Calculations on SiGe (Fmmm) (at 2 GPa) with BEEF-vdW (remark: without LO-TO splitting) yield a maximum zone-center phonon frequency (no LO-TO splitting) of 492 1/cm. As measured, Si0.5Ge0.5 (diamond-type random alloy, Fd-3m) has a highest zone-centre phonon of 490 cm⁻¹ (film, 300 K, Raman scattering).
With r²SCAN, we obtain for Cd3ZnHgSe3Te2 (Cm) an orientationally averaged effective hole mass (harmonic average) of 0.424 m0, a maximum zone-centre phonon frequency ω_max of the modelled cell of 199.4 1/cm and an alloy formation enthalpy from the Cm parent compounds Cd₃Zn₂Se₃Te₂ and Cd₃Hg₂Se₃Te₂ of -1.006 meV atom⁻¹.
Calculations on Ba₂CuN₂ (I4/mmm) (on the lattice of Ca2CuN2) with OFR2 yield a density of electronic states g(E) within roughly 0.2 eV on either side of the Fermi level of 0.332 states/eV per atom.
Calculations on CuIn₃As₂S₂ (P4̄m2) (on the lattice of CuIn3P2S2) with PBEsol yield a lowest zone-centre optic mode frequency (negative when imaginary) of 30.84 1/cm.
Calculations on Lu₂HfIr₃Co₃In₃ (Imm2) with r²SCAN (remark: not the ground state) yield a mean nearest-neighbour (NN) distance of hafnium for a coordination number of 8 of 2.732 Å.
With optB88-vdW, we obtain for Ca₃VN₃ (Cmcm) a formation energy from the elements of -1.32 eV atom⁻¹.
With SCAN, we obtain for beryllium monosulfide (P4₂/mnm) a formation energy from the elements of -1.22 eV atom⁻¹. As measured, BeS (F-43m) has a formation enthalpy of -233 kJ/mol (298 K, thermochemical tables).
Calculations on HfTiOS (R3m) with HISS yield a density of electronic states g(E) within roughly 0.2 eV on either side of the Fermi level of 0.339 states/eV per atom and a Fermi velocity averaged over the Fermi surface of 4.632 10⁵ m/s.
With HSE06, we obtain for Ta₂PtPd (Cmmm) (+1.5% biaxial strain in the (001) plane) (remark: doubtful) an E_strained − E_unstrained of 11.50 meV atom⁻¹.
Calculations on CdPb₅S₂Se₄ (P1) with HISS+SOC (remark: doubtful) yield an orientationally averaged effective hole mass (harmonic average) of 0.267 m0.
Calculations on CsLi2Br3 (P-4m2) with HISS+SOC yield a calculated bandgap of 6.22 eV.
Calculations on Zn₈Se₅Te₃ (P3m1) with PET-OMAD-S (machine-learned potential) yield a V/N of 24.5 Å³ per atom.